trigonal As2GaIn [P3m1] | r2SCAN meta-GGA | unit cell dimension a 4.151 Å | unit-cell parameter c 13.72 Å
cubic GaIn [Pm-3m] | GGA-PBEsol | unit cell dimension a 3.529 Å | mass per unit volume 6.974 g/cc | nearest-neighbor distance averaged over all atoms 3.056 Å | smallest interatomic separation 3.056 Å
ZB AsGa | GGA-PBE | unit cell dimension a 5.768 Å | mass per unit volume 5.007 g/cc | nearest-neighbor distance averaged over all atoms 2.498 Å | smallest interatomic separation 2.498 Å [experiment: a = 5.653 Å (sphalerite, 298 K), density 5.32 g/cm³ (zincblende, 300 K)]
monoclinic Cd5S3Se2 [Cm], P-for-Se substitution (site 1 of 2), 1 in 6 | GGA-PBEsol | unit cell dimension a 7.205 Å | lattice constant b 4.162 Å | unit-cell parameter c 17.30 Å | average distance from the dopant site to its 4 nearest neighbors 2.478 Å | relative change in volume per atom -0.887 %
triclinic Al5GaP4Sb2 [P1], Ge-for-Sb substitution (next to 4 Al), 1 in 4 | r2SCAN meta-GGA | unit cell dimension a 3.909 Å | lattice constant b 6.635 Å | unit-cell parameter c 10.66 Å | average distance from the dopant site to its 4 nearest neighbors 2.437 Å | relative change in volume per atom -2.369 %
rock-salt NbC [Fm-3m] | r2SCAN meta-GGA | unit cell dimension a 4.482 Å [experiment: a = 4.47 Å (face centered cubic)]
orthorhombic NiSi2Ti [Pmmn] | GGA-PBEsol | unit cell dimension a 3.843 Å | lattice constant b 5.593 Å | unit-cell parameter c 4.844 Å | mass per unit volume 5.191 g/cc | nearest-neighbor distance averaged over all atoms 2.370 Å | smallest interatomic separation 2.294 Å
rhombohedral Ag4Li2MgZn [R-3m] | GGA-PBE | unit cell dimension a 4.546 Å | unit-cell parameter c 22.30 Å | mass per unit volume 6.676 g/cc | nearest-neighbor distance averaged over all atoms 2.732 Å | smallest interatomic separation 2.708 Å
hexagonal HfN2Nb [P-6m2], Ta-for-Nb substitution, 25% Ta | GGA-PBE | unit cell dimension a 3.049 Å | unit-cell parameter c 5.554 Å | average distance from the dopant site to its 6 nearest neighbors 2.208 Å | relative change in volume per atom -0.002 %
trigonal Pd2Se2Te4Ti [P3m1] | PBE+D3(BJ) | unit cell dimension a 3.848 Å | unit-cell parameter c 16.14 Å | mass per unit volume 7.456 g/cc | nearest-neighbor distance averaged over all atoms 2.652 Å | mean interlayer distance 16.14 Å
γ-Ge3N4 [Fd-3m] | GGA-PBEsol | unit cell dimension a 8.230 Å | mass per unit volume 6.528 g/cc | nearest-neighbor distance averaged over all atoms 1.924 Å | Ge–neighbour distance averaged over the 4 closest atoms 1.961 Å [experiment: a = 8.213 Å (powder, X-ray diffraction), density 6.57 g/cm³ (γ, spinel)]
tetragonal BNi2 [I4/mcm] | GGA-PBE | unit cell dimension a 4.974 Å | unit-cell parameter c 4.267 Å | mass per unit volume 8.067 g/cc | nearest-neighbor distance averaged over all atoms 2.133 Å | smallest interatomic separation 2.133 Å [experiment: a = 4.98, c = 4.24 Å (CuAl2 type (C16)), density 7.9 g/cm³ (CuAl2 type)]